We ran GGA-PBE on La2CoNiBi (No. 55) and found that its net magnetic moment μ is 0.2 μB per atom.
When Co2NiCu2 (No. 160) ((0001) in-plane biaxial strain of -1.5%) is calculated with LDA, the net magnetic moment μ is 0.7 μB per atom.
We ran r²SCAN on NdOI (No. 129) (at a pressure of 8 GPa) and found that its net magnetic moment μ is 1.0 μB per atom.
When an ultrathin sheet of manganese thiogallate (biaxial strain ε∥ = +2.25%) is calculated with GGA-PBE, the net magnetic moment μ is 0.6 μB per atom.
We ran rev-vdW-DF2 on MnBi2S4 (No. 166) and found that its net magnetic moment μ is 0.7 μB per atom.
We ran PBE+U on LuCo2F8 (No. 121) and found that its net magnetic moment μ is 0.0 μB per atom.
When nickel (No. 139) is calculated with LDA, the net magnetic moment μ is 0.5 μB per atom. In experiments on Ni (Fm-3m), the saturation moment per atom is 0.6 μB (bulk).
We ran r²SCAN on La2Mn3AuSi4 (No. 115) and found that its net magnetic moment μ is 0.8 μB per atom.
When Ni3Pt (Pm-3m) (on the lattice of Ni3Fe) is calculated with GGA-PBE (remark: doubtful), the net magnetic moment μ is 0.6 μB per atom. In the lab, unstrained Ni3Pt (Cu3Au type, Pm-3m) shows a saturation moment per atom of 0.415 μB (0 K, ordered state).
When Ba2FeCoO6 (Fm-3m) is calculated with GGA-PBEsol, the net magnetic moment μ is 0.6 μB per atom.
We ran GGA-PBE on TiTaRuCo (F-43m) (at 2 GPa) (remark: doubtful: the run may have ended in a false, metastable or unconverged electronic or spin state) and found that its net magnetic moment μ is 0.0 μB per atom.
When Li3Fe3PdO8 (No. 166) ((0001) in-plane biaxial strain of +0.8%) is calculated with revTPSS, the net magnetic moment μ is 1.0 μB per atom.
We ran GGA-PBEsol on ordered Ta0.5Nb0.5Co2 (No. 216) (uniaxial [001] strain of +2%) and found that its net magnetic moment μ is 0.1 μB per atom.
We ran optB88-vdW on Sr2ZrRuO6 (I4/m) (+2.4% uniaxial strain along [001], other dimensions held) and found that its net magnetic moment μ is 0.2 μB per atom.
We ran GGA-PBE on V2CrN3 (No. 71) (remark: doubtful) and found that its net magnetic moment μ is 0.1 μB per atom.
We ran GGA-PBEsol on Ni3Fe (R-3m) (-2% biaxial strain in the (0001) plane) and found that its net magnetic moment μ is 1.0 μB per atom. When unstrained Ni3Fe (Pm-3m) is measured, the saturation moment per atom is 1.183 μB (magnetic induction).
We ran r²SCAN on Li5V8O16 (No. 2) and found that its net magnetic moment μ is 0.0 μB per atom.
We ran r²SCAN on a sheet of TbLaTe6 (-0.8% biaxial strain in its plane) and found that its net magnetic moment μ is 0.7 μB per atom.
We ran GGA-PBE on V2Mo3Ge2Si (No. 72) and found that its net magnetic moment μ is 0.0 μB per atom.
When Sr2TiFeO6 (Fm-3m) is calculated with HSE06 (remark: doubtful: the run may have ended in a false, metastable or unconverged electronic or spin state), the net magnetic moment μ is 0.2 μB per atom.
We ran vdW-DF-cx on FeCo6Pt7 (P4/mmm) and found that its net magnetic moment μ is 1.2 μB per atom.
When FeNi2As2O8 (No. 64) is calculated with PBE+U, the net magnetic moment μ is 0.0 μB per atom.
We ran GGA-PBE on an ultrathin sheet of cobalt(II) chloride (+1% in-plane uniaxial strain perpendicular to the shortest lattice vector) and found that its net magnetic moment μ is 1.0 μB per atom.
When FeNbS2Se2 (No. 187) is calculated with optB86b-vdW, the net magnetic moment μ is 0.2 μB per atom.